First-principles data

ZnPtCa2 (space group Amm2, #38), +0.8% uniaxial strain along [010] by GGA-PBE → cell length a 4.344 angstrom, lattice parameter b 4.261 angstrom, length of lattice vector c 10.78 angstrom, volumetric mass density 5.671 g/cc, mean NN distance 2.823 angstrom, minimum first-shell distance around Zn 2.570 angstrom
Al3InO6 (space group R32, #155), +2% biaxial strain in the (0001) plane by GGA-PBEsol → cell length a 5.059 angstrom, length of lattice vector c 26.47 angstrom, volumetric mass density 4.956 g/cc, mean NN distance 1.918 angstrom, minimum first-shell distance around In 2.099 angstrom, longest In–neighbour distance in the first coordination sphere 2.258 angstrom
Sn3SiGe4 (space group P3m1, #156), -2.4% biaxial strain in the (11-20) plane by GGA-PBEsol → cell length a 4.157 angstrom, length of lattice vector c 13.52 angstrom, volumetric mass density 5.427 g/cc, mean NN distance 2.493 angstrom, minimum first-shell distance around Sn 2.577 angstrom, longest Sn–neighbour distance in the first coordination sphere 2.782 angstrom
trigonal elemental selenium (space group P3221, #154), +1% biaxial strain in the (11-20) plane by PBE+D3(BJ) → cell length a 4.080 angstrom, length of lattice vector c 5.187 angstrom, volumetric mass density 5.313 g/cc, mean NN distance 2.445 angstrom, minimum first-shell distance around Se 2.444 angstrom, longest Se–neighbour distance in the first coordination sphere 2.449 angstrom; vs measured: unstrained Se (gray (metallic), hexagonal, P3121): density = 4.81 g/cm³ (293 K); unstrained Se (trigonal chain structure, P3121): a = 4.368, c = 4.958 Å (x-ray diffraction)
TaSiC2 (space group P63mc, #186) by GGA-PBEsol → cell length a 3.188 angstrom, length of lattice vector c 11.04 angstrom, volumetric mass density 7.967 g/cc, mean NN distance 1.954 angstrom
WMo3Se8 (space group Pmm2, #25) by PBE+D3(BJ) → cell length a 3.276 angstrom, lattice parameter b 12.72 angstrom, length of lattice vector c 5.675 angstrom, volumetric mass density 7.745 g/cc, mean NN distance 2.527 angstrom, minimum first-shell distance around Se 2.526 angstrom
δ-SnAu by GGA-PBEsol → cell length a 4.330 angstrom, length of lattice vector c 5.552 angstrom, volumetric mass density 11.63 g/cc, mean NN distance 2.818 angstrom; vs measured: a = 4.32, c = 5.52 Å (NiAs type), density = 11.6 g/cm³ (NiAs type)
silver(I) nitrite (AgNO2) (space group Imm2, #44) by r2SCAN+D3(BJ) → cell length a 3.191 angstrom, length of lattice vector c 5.124 angstrom, volumetric mass density 4.942 g/cc, mean NN distance 1.509 angstrom; vs measured: a = 3.528, b = 6.172, c = 5.181 Å (diffraction, on the paper's own axes), density = 4.453 g/cm³ (orthorhombic, 299 K)
vacancy-ordered double perovskite cesium palladium(IV) bromide (space group Fm-3m, #225) by GGA-PBEsol → cell length a 10.57 angstrom, volumetric mass density 4.787 g/cc, mean NN distance 2.756 angstrom; vs measured: a = 10.62 Å
NbNO (space group I41md), at 4 GPa by GGA-PBE → cell length a 3.919 angstrom, length of lattice vector c 10.21 angstrom, volumetric mass density 5.204 g/cc, mean NN distance 1.934 angstrom, minimum first-shell distance around O 1.965 angstrom, longest O–neighbour distance in the first coordination sphere 1.965 angstrom
InGa2P3 (space group R3) by GGA-PBE → cell length a 6.908 angstrom, length of lattice vector c 19.72 angstrom, volumetric mass density 4.245 g/cc, mean NN distance 2.413 angstrom, minimum first-shell distance around Ga 2.360 angstrom, longest Ga–neighbour distance in the first coordination sphere 2.444 angstrom
Al2Rh (space group P4/mmm) by GGA-PBE → cell length a 4.265 angstrom, length of lattice vector c 2.803 angstrom, volumetric mass density 5.109 g/cc, mean NN distance 2.552 angstrom, minimum first-shell distance around Al 2.552 angstrom, longest Al–neighbour distance in the first coordination sphere 3.016 angstrom
InSrGe (space group Pnma, #62), +2% uniaxial strain along [100] by GGA-PBEsol → cell length a 7.659 angstrom, lattice parameter b 4.445 angstrom, length of lattice vector c 9.337 angstrom, volumetric mass density 5.747 g/cc, mean NN distance 2.954 angstrom, minimum first-shell distance around Sr 3.248 angstrom
Al4Ga4P3As5 (space group Pm, #6), -1.6% uniaxial strain along [010] by GGA-PBEsol → cell length a 6.857 angstrom, lattice parameter b 3.878 angstrom, length of lattice vector c 12.99 angstrom, volumetric mass density 4.107 g/cc, mean NN distance 2.390 angstrom, minimum first-shell distance around P 2.364 angstrom
CoPd (space group P-3m1, #164) by GGA-PBE (remark: not the ground state) → cell length a 2.689 angstrom, length of lattice vector c 8.517 angstrom, volumetric mass density 10.30 g/cc, mean NN distance 2.527 angstrom, minimum first-shell distance around Pd 2.629 angstrom, longest Pd–neighbour distance in the first coordination sphere 2.867 angstrom
Pb2RbCsI6 (space group P4/mmm, #123) by GGA-PBEsol → cell length a 6.257 angstrom, length of lattice vector c 12.51 angstrom, volumetric mass density 4.726 g/cc, mean NN distance 3.384 angstrom